Computed values

Nd$_{2}$Ni$_{2}$GeSi (P$\bar{6}$m2, hexagonal) by PBEsol+U -> near-Fermi-level density of states (DOS, window half-width ≈ 0.2 eV) 0.979 states/eV per atom, DOS spin polarization near E$_{F}$ -11.22 %, largest local magnetic moment (spin contribution) 3.027 Bohr magnetons
NiAu$_{2}$CuSn$_{2}$ (Immm, orthorhombic) by vdW-DF2 -> mean atomic volume 21.3 Å^3/atom
chalcopyrite CuAlTe$_{2}$, -0.8% (001) biaxial strain by TASK -> computed direct band gap 2.441 eV; vs measured: unstrained CuAlTe2 (I-42d): band gap = 2.06 eV
FeCo$_{4}$Pd (P3m1, trigonal), at the lattice parameters of FeCo$_{4}$Ni by SevenNet-l3i5 (machine-learned potential) -> lowest zone-centre optic mode frequency (negative when imaginary) 71.44 cm-1
Nb2In (I4/mmm) by r2SCAN meta-GGA (remark: without LO-TO splitting) -> highest Γ-point phonon frequency 196 cm-1
In$_{3}$RhGa$_{2}$ (Immm, orthorhombic) by HSEsol -> computed energy band gap 0.00 eV
K$_{2}$MgZrS$_{4}$ (P2/m, monoclinic) by Hartree-Fock -> mean atomic volume 24.9 Å^3/atom
Mo$_{2}$WH$_{3}$ (Cmcm, orthorhombic) by MACE-MPA-0 (machine-learned potential) -> isotropic aggregate V$_{S}$ 3.139 km s⁻¹, Debye temperature from elastic wave velocities 507.8 K
Ti5Te (Cmmm) by HSE06 hybrid DFT -> mean atomic volume 17.5 Å^3/atom
Ba$_{2}$AuInO$_{4}$ (P4/mmm, tetragonal) by GGA-PBEsol -> mean atomic volume 18.2 Å^3/atom
Al2WO6 (P-31m), -3.6% biaxial strain in the (0001) plane by HSE06+BSE -> binding energy E$_{b}$ of the lowest-energy direct exciton 1.119 eV, energy of the lowest optically active exciton 3.496 eV, index of refraction at 589 nm (excitons included) 2.309
HfRh2Cu (Fm-3m) by GGA-PBEsol -> lowest zone-centre optic mode frequency (negative when imaginary) 154.4 cm-1, dimensionless electron–phonon coupling λ$_{el}$-ph 0.593, electronic MFP λ$_{e}$ (T = 300 K) 3.135 nm
AgNaSn$_{2}$I$_{6}$ (R3, rhombohedral) by PBEsol+D3(BJ) (remark: doubtful: it includes the strain energy of another functional's geometry) -> ΔE$_{f}$ -0.85 eV atom⁻¹
Mg$_{5}$CdS$_{3}$Se$_{3}$ (Pmm2, orthorhombic) by PBEsol+D3(BJ) -> computed energy band gap 1.08 eV
Cu2HgGeS2Se2 (Fmm2), on the lattice of Cu2HgSnS2Se2 by HSE06 hybrid DFT -> computed energy band gap 0.77 eV
CsKNa2Te2 (P-3m1) by r2SCAN meta-GGA -> ΔE$_{f}$ -1.20 eV atom⁻¹
ScHf2Pt3 (P4/mmm) by r2SCAN meta-GGA -> ρ$_{calc}$ 14.99 g/cc, average nearest-neighbor distance 2.840 Å, lattice constant a 3.317 Å, unit-cell parameter c 9.940 Å, ⟨d$_{NN}$⟩ (Pt site, 14-fold coordination) 3.062 Å
KFe2IO6 (R3) by r2SCAN+rVV10 -> mean atomic volume 12.7 Å^3/atom
AuBS2 (P21) by GGA-PBEsol -> ΔE$_{f}$ -0.16 eV atom⁻¹
SrMg$_{2}$As$_{2}$ (I4/mmm, tetragonal) by BEEF-vdW -> elastic constant C$_{44}$ -2.81 GPa
tetradymite-type Sb$_{2}$SeTe$_{2}$ (R$\bar{3}$m, rhombohedral), at 4 gigapascals by MACE-MPA-0+D3(BJ) (machine-learned potential) -> lowest zone-centre optic mode frequency (negative when imaginary) 65.84 cm-1
AgSb$_{3}$O$_{6}$ (P2/m, monoclinic), at the lattice parameters of AgBi$_{3}$O$_{6}$ by GGA-PBEsol (remark: without LO-TO splitting) -> highest Γ-point phonon frequency 524 cm-1
hcp Ba (P6$_{3}$/mmc, hexagonal), starting from the Cmcm structure by OFR2 -> mean atomic volume 62.0 Å^3/atom; vs measured: Ba (Im-3m): volume = 63.44 Å³/atom (300 K, diffraction)
scheelite ZrGeO$_{4}$, -0.75% (001) biaxial strain by DFT-LDA -> computed energy band gap 4.01 eV
Ba$_{3}$SrTaNbSe$_{9}$ (P3m1, trigonal) by TASK -> CBM effective mass 0.40 m_e
Mg$_{2}$BiSbO$_{6}$ (R$\bar{3}$, rhombohedral) by GGA-PBEsol -> elastic constant C$_{13}$ 89.75 GPa, elastic constant C$_{33}$ 243.1 GPa, elastic constant C$_{44}$ 74.90 GPa, isotropic Poisson ratio (VRH) 0.275, polycrystalline longitudinal sound velocity 6.339 km s⁻¹, isotropic aggregate V$_{S}$ 3.534 km s⁻¹
Pb$_{5}$SnS$_{4}$Se$_{2}$ (P$\bar{3}$m1, trigonal), +1.2% (11$\bar{2}$0) biaxial strain by LC-ωPBE -> mean atomic volume 27.1 Å^3/atom
ZnO (P42/mnm) by rSCAN -> mean atomic volume 12.4 Å^3/atom; vs measured: ZnO (P63mc): volume = 11.80 Å³/atom (diffraction)
Sn3SeS5 (P3m1) by vdW-DF-cx -> computed energy band gap 0.84 eV
InGa$_{3}$P$_{2}$As$_{2}$ (P3m1, trigonal), at 4 gigapascals by r2SCAN meta-GGA -> lowest zone-centre optic mode frequency (negative when imaginary) 45.83 cm-1
GeSn$_{9}$ (R3m, rhombohedral), biaxially strained by +3% in the (0001) plane, cell otherwise fixed by r2SCAN meta-GGA (remark: without LO-TO splitting) -> highest Γ-point phonon frequency 203 cm-1
Sr$_{2}$ZrPbO$_{6}$ (P2$_{1}$/c, monoclinic) by mBEEF -> CBM effective mass 0.47 m_e